Calculated properties

Experimentally, ZrGeO4 (I41/a) has a bulk modulus of 238 GPa (high-pressure angle-dispersive powder X-ray diffraction). When zirconium germanate (ZrGeO4) (No. 88) is calculated with PBE, the bulk elastic modulus is 202 GPa.
We ran Stillinger-Weber (force field) on Hg4Se3Te (No. 156) (with the lattice vectors of Cd4Se3Te) and found that its bulk elastic modulus is 49 GPa.
When TiNbN2 (No. 187) is calculated with PET-OMAD-S (machine-learned potential), the bulk elastic modulus is 272 GPa.
We ran MACE-MPA-0 (machine-learned potential) on γ-VH2 (Fm-3m) and found that its bulk elastic modulus is 198 GPa.
We ran PET-MAD-S 1.6 (machine-learned potential) on NaAsNF (No. 160) and found that its bulk elastic modulus is 70 GPa.
We ran r²SCAN+rVV10 on GeSSe (No. 156) and found that its bulk elastic modulus is 41 GPa.
As measured, MnF2 (P42/mnm) has a bulk modulus of 89.1 GPa (rutile, 293 K, isothermal, Hill average of single-crystal constants, pulse ultrasonic). When rutile manganese(II) fluoride (No. 136) is calculated with PBEsol (remark: doubtful), the bulk elastic modulus is 97 GPa.
Measurements on Fe (Im-3m) find a bulk modulus of 168 GPa. When iron (Fe) (No. 225) is calculated with PBE (remark: doubtful), the bulk elastic modulus is 284 GPa.
We ran PBEsol on NaCu2 (No. 227) (with the lattice vectors of NaAg2) and found that its bulk elastic modulus is 11 GPa.
When CdPt2 (No. 227) is calculated with PBE, the bulk elastic modulus is 160 GPa.
When BaCaHf2O6 (No. 225) is calculated with PBEsol, the bulk elastic modulus is 177 GPa.
When Mg3Bi (No. 221) is calculated with PBE, the bulk elastic modulus is 40 GPa.
When GaB3P4 (P-43m) is calculated with WC, the bulk elastic modulus is 139 GPa.
Measurements on CuZr (amorphous) find a bulk modulus of 121.5 GPa (ultrasonic velocity). When CsCl-type CuZr is calculated with PBEsol, the bulk elastic modulus is 135 GPa.
When TaVC2 (No. 123) (with the lattice vectors of TaNbC2) is calculated with PET-OMat-S (machine-learned potential), the bulk elastic modulus is 202 GPa.
We ran r2SCAN on TiCu (Pm-3m) (on the lattice of ScCu) and found that its bulk elastic modulus is 59 GPa.
We ran PBEsol on ScIrSb (No. 189) and found that its bulk elastic modulus is 159 GPa.
In experiments on Mg3Sb2 (P-3m1), the bulk modulus is 38 GPa (trigonal CaAl2Si2-type, 300 K, equation of state fit to powder XRD). When α-magnesium antimonide is calculated with r²SCAN+D3(BJ), the bulk elastic modulus is 49 GPa.
We ran PET-OMat-S (machine-learned potential) on Al3As2Sb (Imm2) and found that its bulk elastic modulus is 60 GPa.
We ran PET-OMat-S+D3(BJ) (machine-learned potential) on TiSiC2 (No. 156) and found that its bulk elastic modulus is 183 GPa.
We ran Stillinger-Weber (force field) on Hg6SSe2Te3 (No. 156) and found that its bulk elastic modulus is 48 GPa.
When Ta2S5 (No. 139) is calculated with MACE-MPA-0 (machine-learned potential), the bulk elastic modulus is 62 GPa.
We ran PET-OMat-S (machine-learned potential) on SiSn (No. 24) and found that its bulk elastic modulus is 53 GPa.
When 3R-silver indium oxide is calculated with PBE, the bulk elastic modulus is 109 GPa.